First-principles data

1. C22H14 (P-1), at 1 GPa: SCAN+rVV10 cell volume per atom 8.3 Å3/atom [lab value: C22H14 (P-1) at ambient pressure: volume 9.68 Å³/atom (293 K, diffraction)]